Q: What does r2SCAN give for trigonal TiSiC2 (P3m1, #156)?
A: The cell length a is 3.190 Å, the c-axis length is 10.62 Å, the ρ_calc is 3.549 g cm⁻³, the average nearest-neighbor distance is 1.938 Å, the shortest center-to-vertex distance in the Si coordination polyhedron is 1.888 Å and the distance from Si to its farthest first-shell neighbor is 1.937 Å.

Task: estimate the LDA result for AuInTe2 (P-6m2).
Answer: cell length a 4.609 Å, c-axis length 21.33 Å, ρ_calc 7.200 g cm⁻³, average nearest-neighbor distance 2.756 Å, shortest center-to-vertex distance in the Au coordination polyhedron 2.661 Å and distance from Au to its farthest first-shell neighbor 2.887 Å

Task: estimate the PBEsol result for monoclinic Ga2Al2GeO8 (C2/m, #12) ([001] axis strained uniaxially by -1%).
Answer: cell length a 11.92 Å, b 2.955 Å, c-axis length 9.194 Å, ρ_calc 4.905 g cm⁻³, average nearest-neighbor distance 1.842 Å and shortest center-to-vertex distance in the Ga coordination polyhedron 1.817 Å

Task: estimate the PBE+U result for hexagonal TbGdFe8B2 (P6/mmm, #191).
Answer: cell length a 5.076 Å and c-axis length 7.041 Å

Task: estimate the PBEsol result for MgNd (P4/mmm) (+2% biaxial strain in the (001) plane).
Answer: cell length a 3.905 Å, c-axis length 3.824 Å, ρ_calc 4.798 g cm⁻³, average nearest-neighbor distance 3.359 Å, shortest center-to-vertex distance in the Mg coordination polyhedron 3.359 Å and distance from Mg to its farthest first-shell neighbor 3.359 Å

Q: What does PBE+U give for spinel MnGa2O4?
A: The cell length a is 8.583 Å.
As measured, MnGa2O4 (Fd-3m) has a = 8.435 Å (spinel, partly inverse, Mn0.80Ga0.20 on tetrahedral sites).

Task: estimate the r2SCAN result for monoclinic ordered PbSe0.875Te0.125 (C2/m, #12) (+1% (100) biaxial strain).
Answer: cell length a 15.12 Å, b 8.885 Å, c-axis length 7.702 Å, ρ_calc 7.976 g cm⁻³, average nearest-neighbor distance 3.102 Å and shortest center-to-vertex distance in the Te coordination polyhedron 3.205 Å

Q: What does PBE give for cubic K (Fm-3m, #225)?
A: The cell length a is 6.656 Å, the ρ_calc is 0.881 g cm⁻³ and the average nearest-neighbor distance is 4.706 Å.
Experimentally, K (cubic, Im-3m) has a density of 0.86 g/cm³ (293 K).

Q: What does PBE give for rhombohedral WTiCSi (R3m, #160)?
A: The cell length a is 3.070 Å, the c-axis length is 19.34 Å, the ρ_calc is 8.580 g cm⁻³ and the average nearest-neighbor distance is 2.252 Å.

Task: estimate the PBEsol result for Ta5N6 (P63/mcm) (-2% biaxial strain in the (0001) plane).
Answer: cell length a 5.068 Å, c-axis length 10.49 Å, ρ_calc 14.07 g cm⁻³, average nearest-neighbor distance 2.124 Å, shortest center-to-vertex distance in the N coordination polyhedron 2.115 Å and distance from N to its farthest first-shell neighbor 2.175 Å
Experimentally, unstrained Ta5N6 (P63/mcm) has a = 5.176, c = 10.353 Å (diffraction).

Q: What does PBEsol give for orthorhombic CaMgHfGe2 (Cmmm, #65) (-1% (001) biaxial strain)?
A: The cell length a is 9.687 Å, the b is 10.19 Å, the c-axis length is 4.062 Å, the ρ_calc is 6.432 g cm⁻³, the average nearest-neighbor distance is 2.695 Å and the shortest center-to-vertex distance in the Ca coordination polyhedron is 2.904 Å.

Q: What does PBEsol give for Pb2SnTiO6 (P21/c) (+1.5% biaxial strain in the (001) plane)?
A: The cell length a is 8.164 Å, the b is 5.716 Å, the c-axis length is 5.542 Å, the ρ_calc is 8.693 g cm⁻³, the average nearest-neighbor distance is 2.117 Å and the shortest center-to-vertex distance in the Pb coordination polyhedron is 2.557 Å.